First-principles data

Crystal  Space group  Case  experiment  Theory  Remark  Result
ordered Sc₀.₅In₀.₅N  R-3m  -2.25% strain along [0001], no Poisson relaxation  -  PBEsol  -  static relative permittivity 39
ordered CuTe₀.₅Se₀.₅  P-6m2  -  -  MACE-MPA-0 (machine-learned potential)  without LO-TO splitting  maximum zone-center phonon frequency (no LO-TO splitting) 238 cm^-1
La₅YO₉  R3  -  -  PBEsol  -  calculated VBM–CBM gap 3.9 eV
KScO2  R-3m  -  -  SevenNet-0 (machine-learned potential)  -  volume per atom 14 Å³ per atom
As2Te  P4/nmm  -  -  LDA  -  enthalpy of formation 0.1 eV/atom
wurtzite SiC  -  biaxial ε_∥ = +0.75%, (0001) plane  unstrained SiC (3-layer polytype, F-43m): highest zone-centre phonon 795 cm⁻¹ (Raman)  r2SCAN  without LO-TO splitting  maximum zone-center phonon frequency (no LO-TO splitting) 839 cm^-1
Ti₄AlN₃  P6₃/mmc  -  -  vdW-DF-cx  doubtful: it includes the strain energy of another functional's geometry  enthalpy of formation -1.7 eV/atom
rutile SnO₂  -  -  C44 103 GPa (single crystal, ultrasonic pulse superposition), Poisson's ratio 0.294 (rutile, 298 K, Hill average from single-crystal constants, ultrasonic pulse)  rigid-ion Morse (force field)  -  elastic stiffness c44 125.5 GPa; ν (Hill average) 0.269